With PBEsol, at 300 K with vibrations, we obtain for CaSn3 (Pm-3m) a PBEsol volume at 300 K including vibrational effects of 26.31 Å3/atom. Measurements on it find a volume of 26.49 Å³/atom (diffraction).
With PBEsol, at 300 K with vibrations, we obtain for ScNbSnB2 (P3m1) a PBEsol volume at 300 K including vibrational effects of 13.96 Å3/atom.
With PBEsol, at 300 K with vibrations, we obtain for Sc2HfSnB (P4/mmm) a PBEsol volume at 300 K including vibrational effects of 19.28 Å3/atom.
With PBEsol, at 300 K with vibrations, we obtain for ZrGe (Fm-3m) a PBEsol volume at 300 K including vibrational effects of 19.97 Å3/atom.
With PBEsol, at 300 K with vibrations, we obtain for Sc2MgIn (Fm-3m) a PBEsol volume at 300 K including vibrational effects of 21.97 Å3/atom.
Calculations on NdRe4Si2 (Cmmm) with PBEsol, at 300 K with vibrations yield a PBEsol volume at 300 K including vibrational effects of 16.81 Å3/atom.
With PBEsol, at 300 K with vibrations, we obtain for Zr2CN (R-3m) a PBEsol volume at 300 K including vibrational effects of 12.38 Å3/atom.
With PBEsol, at 300 K with vibrations, we obtain for sulvanite-type Cu3TaS4 a PBEsol volume at 300 K including vibrational effects of 20.31 Å3/atom.
Calculations on V14RuAs (Pm-3m) with PBEsol, at 300 K with vibrations yield a PBEsol volume at 300 K including vibrational effects of 13.06 Å3/atom.
With PBEsol, at 300 K with vibrations, we obtain for BaZr(BO3)2 (R-3) a PBEsol volume at 300 K including vibrational effects of 13.08 Å3/atom. Experimentally, BaZr(BO3)2 (R3c) has a volume of 13.07 Å³/atom (diffraction).
Calculations on GaSi2As (P3m1) with PBEsol, at 300 K with vibrations yield a PBEsol volume at 300 K including vibrational effects of 21.44 Å3/atom.
With PBEsol, at 300 K with vibrations, we obtain for Zr3B5C (P-62m) a PBEsol volume at 300 K including vibrational effects of 9.92 Å3/atom.